First-principles data

rhombohedral GaAlNAs (R3m, no. 160) (+0.75% biaxial strain in the (0001) plane) was studied in DFT-PBEsol, where its volume equals 16.7 Å³/atom.

Within SevenNet-0 (machine-learned potential), trigonal Sn3SiGe4 (P3m1, no. 156) is found to have a volume of 27.8 Å³/atom.

As measured, unstrained LiAg (Pm-3m) has a volume of 15.90 Å³/atom (diffraction). Within DFT-PBE, trigonal LiAg (P3m1, no. 156) (+1% uniaxial strain along [11-20]) is found to have a volume of 17.6 Å³/atom.

Within DFT (LDA), orthorhombic SrPbPI (Pmm2, no. 25) is found to have a volume of 40.8 Å³/atom.

In experiments on unstrained TiO2 (P42/mnm), the volume is 10.40 Å³/atom (diffraction). rutile TiO2 (P4_2/mnm, no. 136) (-0.5% biaxial strain in the (001) plane) was studied in DFT (r2SCAN), where its volume equals 10.3 Å³/atom.

Within PBE+U, rhombohedral Pb2MnWO6 (R-3m, no. 166) is found to have a volume of 14.0 Å³/atom.

trigonal MgCdZnS3 (P3m1, no. 156) was studied in PET-OMat-S+D3(BJ) (machine-learned potential), where its volume equals 22.2 Å³/atom.

tetragonal Mg4SiGe (P4/mmm, no. 123) (+3% uniaxial strain along [100]) was studied in PET-MAD-S 1.6+D3(BJ) (machine-learned potential), where its volume equals 21.3 Å³/atom.

Co2Pd3Si10 (I4/mmm) (-0.8% biaxial strain in the (001) plane) was studied in MACE-MPA-0 (machine-learned potential), where its volume equals 14.9 Å³/atom.

Within GFN1-xTB (tight binding), hexagonal MoWS4 (P-6m2, no. 187) (at 1 GPa) is found to have a volume of 17.0 Å³/atom.

NbSi3C3Sn (P3m1) was studied in rev-vdW-DF2, where its volume equals 13.4 Å³/atom.

BaSrHf2O6 (Fm-3m) was studied in SevenNet-0 (machine-learned potential), where its volume equals 14.5 Å³/atom.

monoclinic Al5InGa2P2As6 (Pm, no. 6) was studied in PET-MAD-S 1.6 (machine-learned potential), where its volume equals 22.9 Å³/atom.

rhombohedral Co3NiSi8 (R-3m, no. 166) was studied in DFT-PBE, where its volume equals 12.9 Å³/atom.

Mn3Co3Pt2 (P4mm) was studied in MACE-MPA-0 (machine-learned potential) (remark: not the ground state), where its volume equals 13.1 Å³/atom.

monoclinic Ni3Al4 (C2/m, no. 12) (-2.4% biaxial strain in the (100) plane) was studied in EAM (force field), where its volume equals 13.6 Å³/atom.

Within PET-OMat-S (machine-learned potential), rhombohedral TiOF (R-3m, no. 166) (+0.5% biaxial strain in the (0001) plane) is found to have a volume of 10.5 Å³/atom.

monoclinic In2GaAl2P5 (Cm, no. 8) was studied in DFT-PBEsol, where its volume equals 22.2 Å³/atom.

As measured, TiRu (Pm-3m) has a volume of 14.42 Å³/atom (diffraction). CsCl-type TiRu was studied in DFT-PBE, where its volume equals 14.6 Å³/atom.

As measured, unstrained CsAu3Se2 (P-3m1) has a volume of 29.64 Å³/atom (diffraction). Within MACE-MPA-0+D3(BJ) (machine-learned potential), trigonal CsAu3Se2 (P-3m1, no. 164) (-1.5% biaxial strain in the (10-10) plane) is found to have a volume of 29.1 Å³/atom.

orthorhombic Sn3Ge3Si4 (Imm2, no. 44) (-1.5% biaxial strain in the (001) plane) was studied in MACE-MPA-0 (machine-learned potential), where its volume equals 24.9 Å³/atom.

In experiments on RbCl (Fm-3m) at ambient pressure, the volume is 35.60 Å³/atom (diffraction). B1 RbCl (at 6 GPa) was studied in SCAN, where its volume equals 29.0 Å³/atom.

Measurements on NbN (Fm-3m) find a volume of 10.52 Å³/atom (diffraction). Within DFT-PBE, rock-salt NbN is found to have a volume of 11.0 Å³/atom.

Measurements on RuAs2 (Pnnm) find a volume of 16.61 Å³/atom (diffraction). marcasite-type RuAs2 (Pnnm, no. 58) was studied in AM05, where its volume equals 16.5 Å³/atom.

monoclinic In4BrClI2 (Cm, no. 8) (at 1 GPa) was studied in DFT (LDA), where its volume equals 29.8 Å³/atom.

BaTiO2S (P4/mmm) was studied in CHGNet 0.3.0 (machine-learned potential), where its volume equals 16.4 Å³/atom.

Experiment gives unstrained Cu3SbS4 (I-42m) a volume of 19.49 Å³/atom (diffraction). Within DFT-PBEsol, famatinite Cu3SbS4 (I-42m) (-0.75% biaxial strain in the (001) plane) is found to have a volume of 19.0 Å³/atom.

Within DFT-PBE, BaSrZrRuO6 (Pmmm) is found to have a volume of 13.8 Å³/atom.

Within PET-OMAD-S (machine-learned potential), HfTiGe2 (Pmma) (+1% biaxial strain in the (001) plane) is found to have a volume of 17.1 Å³/atom.

CdZn4S3Se2 (R3m) was studied in optB88-vdW, where its volume equals 22.3 Å³/atom.

Within MACE-MPA-0 (machine-learned potential), CdZn3Se4 (Pm) is found to have a volume of 25.3 Å³/atom.

Within DFT (LDA), tetragonal W4N3 (I4/mmm, no. 139) is found to have a volume of 10.8 Å³/atom.